Calculated properties

Ni2PdS4 (Fd-3m)
functional: HSE06
computed VBM–CBM gap: 0.00 eV

Rb2K3InPb8 (R-3m)
functional: HSE06
computed VBM–CBM gap: 0.22 eV

Rb2ZrBr8 (C2/m)
functional: HSE06
computed VBM–CBM gap: 2.92 eV

Na3CuO2 (Ibam)
functional: HSE06
computed VBM–CBM gap: 2.53 eV

Cs5Np2F12 (C2/m)
functional: r2SCAN
computed VBM–CBM gap: 0.00 eV

Gd5V2O12 (C2)
functional: HSE06
computed VBM–CBM gap: 2.74 eV

CaAlPO (Pmc2_1)
functional: HSE06
computed VBM–CBM gap: 2.94 eV

Ru2AuGa3 (P4/mmm)
functional: r2SCAN
computed VBM–CBM gap: 0.00 eV

LaMg4Pd2 (P4_2/mnm)
functional: r2SCAN
computed VBM–CBM gap: 0.00 eV

Ca2SnRuO6 (P2_1/c)
functional: HSE06
computed VBM–CBM gap: 1.95 eV

KLiScCl5 (C2/c)
functional: r²SCAN+rVV10
computed VBM–CBM gap: 4.09 eV

C7H17NO7S (P-1)
functional: HSE06
computed VBM–CBM gap: 7.22 eV

CrI3 (R-3)
functional: HSE06
computed VBM–CBM gap: 1.81 eV
measured: CrI3 (R-3): optical gap = 1.5 eV (film, 1 layer, differential reflectance)

C15H19AgBrN3O (P-1)
functional: HSE06
computed VBM–CBM gap: 3.80 eV

K2B4O5(OH)4 (Pbcn)
functional: HSE06
computed VBM–CBM gap: 7.03 eV

Ga2HfF6 (P-3m1)
functional: HSE06
computed VBM–CBM gap: 2.55 eV